{"compound": "ZrTiTe4", "space_group": "C2/m", "system": "+2.4% uniaxial strain along [100]", "method": "HSE06+D3(BJ)", "volume [Å³/atom]": 26.6}
{"compound": "AgCuY", "space_group": "Cmcm, No. 63", "method": "DFT-PBEsol", "volume [Å³/atom]": 19.0}
{"compound": "LaOs₂Si₂", "space_group": "I4/mmm, No. 139", "method": "DFT-HSE06", "volume [Å³/atom]": 17.8}
{"compound": "Cu3Au-type Pd₃Sn", "system": "+2.4% biaxial strain in the (001) plane", "method": "AM05", "volume [Å³/atom]": 15.9, "expt.": "unstrained Pd3Sn (Pm-3m): volume 15.61 Å³/atom (diffraction)"}
{"compound": "S₂Se₄Zr₃", "space_group": "R3, No. 146", "method": "GFN1-xTB (tight binding)", "remark": "doubtful: it relaxed to a cell whose proportions differ from the given one's by over 8%", "volume [Å³/atom]": 23.5}
{"compound": "AsEu₂P₃Rh₄", "space_group": "Amm2, No. 38", "method": "DFT-r2SCAN", "volume [Å³/atom]": 16.5}
{"compound": "Zr5Hg", "space_group": "P4/mmm", "method": "DFT (LDA)", "volume [Å³/atom]": 21.1}
{"compound": "SiTa₅", "space_group": "Cmmm, No. 65", "method": "rev-vdW-DF2", "volume [Å³/atom]": 17.2}
{"compound": "Ba2LaRuO6", "space_group": "R-3", "system": "-1.5% biaxial strain in the (0001) plane", "method": "DFT-r2SCAN", "remark": "not the ground state", "volume [Å³/atom]": 15.5, "expt.": "unstrained Ba2LaRuO6 (P-1): volume 15.59 Å³/atom (diffraction)"}
{"compound": "ZnHgO2", "space_group": "C2/c", "system": "-4.5% biaxial strain in the (001) plane", "method": "DFT-PBEsol", "volume [Å³/atom]": 12.7}
{"compound": "CdO₆SiY₂", "space_group": "R-3, No. 148", "method": "DFT-r2SCAN", "volume [Å³/atom]": 11.6}
{"compound": "Al₅As₇Ga₂", "space_group": "R3m, No. 160", "method": "PET-OMat-S+D3(BJ) (machine-learned potential)", "volume [Å³/atom]": 22.8}
{"compound": "LiHTe", "space_group": "Ama2", "method": "PET-OMAD-S (machine-learned potential)", "remark": "doubtful: it relaxed to a cell whose proportions differ from the given one's by over 8%", "volume [Å³/atom]": 22.0}
{"compound": "galena (lead sulfide)", "system": "+3% uniaxial strain along [110]", "method": "r2SCAN+rVV10", "volume [Å³/atom]": 26.5, "expt.": "unstrained PbS (Fm-3m): volume 25.91 Å³/atom (150 K, diffraction)"}
{"compound": "In₇Pd₅", "space_group": "I4mm, No. 107", "method": "DFT-HSE06", "volume [Å³/atom]": 20.5}
{"compound": "Mg₇O₈Zn", "space_group": "Cmmm, No. 65", "method": "DFT-r2SCAN", "volume [Å³/atom]": 9.3}